Computed values

* orthorhombic MgZrTiO<sub>5</sub> [Cmc2<sub>1</sub>], titanium-site scandium, 1 in 6: BEEF-vdW calculated largest spacing between adjacent energy levels near the Fermi level 2.749 eV, calculated occupied-unoccupied gap 0.495 eV
* MgZrGe2O7 [C2], neutral H interstitial, 33-atom cell: HSE06 calculated largest spacing between adjacent energy levels near the Fermi level 3.265 eV, calculated occupied-unoccupied gap 3.265 eV, total magnetic moment per cell 1 Bohr magnetons
* monoclinic Ge<sub>4</sub>SSe<sub>3</sub> [Pm]: rVV10 calculated largest spacing between adjacent energy levels near the Fermi level 0.934 eV, calculated occupied-unoccupied gap 0.934 eV [observed: GeS0.25Se0.75 (alloy, Pnma): band gap = 1.27 eV (nanostructure, diffuse reflectance)]
* monoclinic CaAu<sub>2</sub>GeS<sub>2</sub>Se<sub>2</sub> [C2], germanium-site gallium, 1 in 4: HSE06+D3(BJ) calculated largest spacing between adjacent energy levels near the Fermi level 1.241 eV, calculated occupied-unoccupied gap 0.000 eV
* Ba2ZrTiO6 [Fm-3m], neutral Zr-on-Ti antisite, 40-atom cell: DD-RSH-CAM calculated largest spacing between adjacent energy levels near the Fermi level 5.097 eV, calculated occupied-unoccupied gap 5.097 eV [observed: undoped Ba2ZrTiO6 (alloy, Pm-3m): band gap = 3.3 eV (diffuse reflectance)]
* rhombohedral Y<sub>2</sub>Sc<sub>4</sub>InN<sub>7</sub> [R-3m], neutral vacancy on the yttrium sublattice, 42-atom cell: PBE0 (remark: doubtful: the moment doesn't fit the electron count, so bands are partly filled on this k-mesh) calculated largest spacing between adjacent energy levels near the Fermi level 1.193 eV, calculated occupied-unoccupied gap 0.000 eV, total magnetic moment per cell 2.5 Bohr magnetons, largest atomic spin magnetic moment 0.552 Bohr magnetons
* cubic NaBaHgSb [F-43m], neutral vacancy on the mercury sublattice, 32-atom cell: DD-PBE0 calculated largest spacing between adjacent energy levels near the Fermi level 1.032 eV, calculated occupied-unoccupied gap 1.032 eV
* FeSi-type RuSi [P213]: r2SCAN calculated largest spacing between adjacent energy levels near the Fermi level 0.286 eV, calculated occupied-unoccupied gap 0.286 eV [observed: band gap = 0.31 eV (activated resistivity)]